Q: What does AM05 give for Ge3Si in R3m (+2.4% biaxial strain in the (11-20) plane)?
A: The computed electronic band gap is 0.0 eV.

Q: What does DFT (PBEsol) give for TaHfCN in P3m1, no. 156 (at the lattice parameters of TaNbCN)?
A: The lowest optical phonon frequency at Γ (imaginary shown as negative) is 103.6 1/cm.

Task: estimate the PBE+D3(BJ) result for telluronevskite (Bi3TeSe2).
Answer: ΔH_f -0.3 eV atom⁻¹

Q: What does MACE-MPA-0 (machine-learned potential) give for Ba3Zr2HfO9 in P-3m1, no. 164?
A: The mean atomic volume is 15 Å3/atom.

Q: What does PET-OMAD-S+D3(BJ) (machine-learned potential) give for BeCd4Se2Te3 in Cm, no. 8 (+2% axial strain along [001] at fixed cross-section)?
A: The energy relative to the unstrained structure is 2.268 meV atom⁻¹ and the stress along the uniaxial loading direction (positive for tension) is 1.296 GPa.

Task: estimate the HSE06 hybrid DFT result for NbP in I41md (at 4 GPa) (remark: doubtful: the step to a band edge, which was taken from another method's bands, may not hold here).
Answer: computed electronic band gap 0.0 eV
Measurements on NbP (I41md) at ambient pressure find a band gap of 0 eV (a metal, no gap).

Task: estimate the DFT (PBEsol) result for a free-standing 2D crystal of CdBr2.
Answer: ionisation energy 7.2 eV

Q: What does PBE+D3(BJ) give for Sb2Te3 in R-3m, no. 166 (under uniaxial strain of +0.75% in the [11-20] direction) (remark: without LO-TO splitting)?
A: The ω_max(Γ) is 167 1/cm.
Experiment gives unstrained Sb2Te3 (rhombohedral, R-3m) a highest zone-centre phonon of 165 cm⁻¹ (Raman spectroscopy).

Task: estimate the PBE+D3(BJ) result for VSClBr in Imm2, no. 44.
Answer: ΔH_f -0.9 eV atom⁻¹

Q: What does HSE06@PBE give for Zn2GeO4 in I-42d, no. 122 (at the lattice parameters of Zn2SiO4)?
A: The computed min. direct gap is 4.058 eV.
In the lab, unstrained Zn2GeO4 (R-3) shows a band gap of 4.68 eV.

Q: What does DFT (PBEsol) give for BaNi2GeAs in C2/m, no. 12?
A: The unit-cell parameter a is 12.03 angstrom, the unit cell dimension b is 4.148 angstrom, the unit cell dimension c is 8.484 angstrom, the D_calc is 6.826 g cm⁻³, the average distance from each atom to its closest neighbor is 2.516 angstrom and the β (conventional cell) is 112.4 °.

Task: estimate the DFT (PBE) result for Ba2TiSnO6 in P4mm, no. 99 (+0.5% isotropic strain within the (001) plane).
Answer: unit-cell parameter a 5.802 angstrom, unit cell dimension c 4.179 angstrom, D_calc 6.341 g cm⁻³, average distance from each atom to its closest neighbor 2.159 angstrom, minimum first-shell distance around Ti 1.814 angstrom and distance from titanium to the furthest atom in its first coordination sphere 2.007 angstrom

Q: What does PW91 give for Mo in Im-3m (+2.4% uniaxial strain along [111])?
A: The density of electronic states g(E) within roughly 0.2 eV on either side of the Fermi level is 0.625 states/eV per atom and the mean magnitude of the group velocity on the Fermi surface is 8.088 10⁵ m/s.

Task: estimate the DFT (PBEsol) result for LaCeO3 in P3m1, no. 156 (+0.8% isotropic strain within the (0001) plane).
Answer: total magnetic moment per atom 0.2 μB/atom

Task: estimate the DFT (PBE) result for Pd2AuBi in Fm-3m, no. 225 (remark: without LO-TO splitting).
Answer: ω_max(Γ) 122 1/cm

Task: estimate the SCAN result for IrNi3Si4 in Cc, no. 9 (under uniaxial strain of +1.6% in the [001] direction).
Answer: density of electronic states g(E) within roughly 0.4 eV on either side of the Fermi level 0.256 states/eV per atom

Q: What does rVV10 give for Ta2W3N5 in P-6m2, no. 187 (+2.4% isotropic strain within the (0001) plane)?
A: The density of electronic states g(E) within roughly 0.2 eV on either side of the Fermi level is 0.405 states/eV per atom.

Q: What does DFT (PBE) give for Sm2Co12TlSn11 in P-6m2, no. 187?
A: The unit-cell parameter a is 5.413 angstrom and the unit cell dimension c is 17.28 angstrom.

Q: What does DFT (PBE) give for ordered W0.5Mo0.5N in P3m1, no. 156?
A: The density of electronic states g(E) within roughly 0.2 eV on either side of the Fermi level is 0.639 states/eV per atom.

Task: estimate the DFT (PBE) result for Sn2Ge2SeTe3 in Cm, no. 8.
Answer: mean atomic volume 30 Å3/atom

Q: What does PBE0@PBE give for Ag5PS4Cl2 in Amm2, no. 38 (under +1.12% shear between [001] and [100])?
A: The computed min. direct gap is 3.643 eV.

Task: estimate the RPBE result for AgCu2AuSn2 in I4mm.
Answer: computed electronic band gap 0.0 eV

Task: estimate the DFT (PBEsol) result for Al2S3 in R3.
Answer: hole effective mass (harmonic mean over directions) 1.367 m_e

Q: What does WC give for NdFeSi in P4/nmm (-4.5% biaxial strain in the (001) plane, other dimensions held) (remark: doubtful)?
A: The total magnetic moment per atom is 1.1 μB/atom.
Experimentally, unstrained NdFeSi (PbFCl type, P4/nmm) has a saturation moment per atom of 0.467 μB.

Q: What does rigid-ion Morse (force field) give for CrFeO3 in R-3, no. 148?
A: The mean atomic volume is 10 Å3/atom.

Task: estimate the DFT (PBEsol) result for KNbO3 in Pm-3m (+0.75% biaxial strain in the (001) plane).
Answer: D_calc 4.666 g cm⁻³, average distance from each atom to its closest neighbor 2.163 angstrom, minimum first-shell distance around K 2.825 angstrom, distance from potassium to the furthest atom in its first coordination sphere 2.839 angstrom and strain along the (001) plane normal -0.256 %
As measured, unstrained KNbO3 (cubic perovskite, Pm-3m) has a density of 4.634 g/cm³ (calculated from crystal structure).

Task: estimate the DFT (PBEsol) result for ordered Sn0.5Ge0.125Si0.375 in R3m, no. 160 (+1% isotropic strain within the (0001) plane).
Answer: unit-cell parameter a 4.266 angstrom, unit cell dimension c 41.98 angstrom, D_calc 4.756 g cm⁻³, average distance from each atom to its closest neighbor 2.562 angstrom, minimum first-shell distance around Ge 2.545 angstrom and distance from germanium to the furthest atom in its first coordination sphere 2.648 angstrom

Task: estimate the HSE06@PBE result for baddeleyite-type NbNO in P21/c.
Answer: computed min. direct gap 3.158 eV
As measured, NbNO (P21/c) has an optical gap of 2.1 eV (at an unstated temperature, on a film).

Task: estimate the DFT-LDA result for PtNiSi2 in Pmn2_1, no. 31 (remark: doubtful: it includes the strain energy of another functional's geometry).
Answer: ΔH_f -0.6 eV atom⁻¹

Task: estimate the DFT (PBE) result for MnPtTe2 in P-3m1, no. 164.
Answer: unit-cell parameter a 4.290 angstrom, unit cell dimension c 5.552 angstrom, D_calc 9.482 g cm⁻³, average distance from each atom to its closest neighbor 2.799 angstrom, minimum first-shell distance around Mn 2.776 angstrom and distance from manganese to the furthest atom in its first coordination sphere 2.822 angstrom

Task: estimate the PET-OMat-S (machine-learned potential) result for BaCaMn2O6 in P4/mmm, no. 123 (+1% isotropic strain within the (001) plane) (remark: not the ground state).
Answer: mean atomic volume 12 Å3/atom

Q: What does DFT (PBE) give for MgLiSn in F-43m, no. 216?
A: The mean atomic volume is 22 Å3/atom.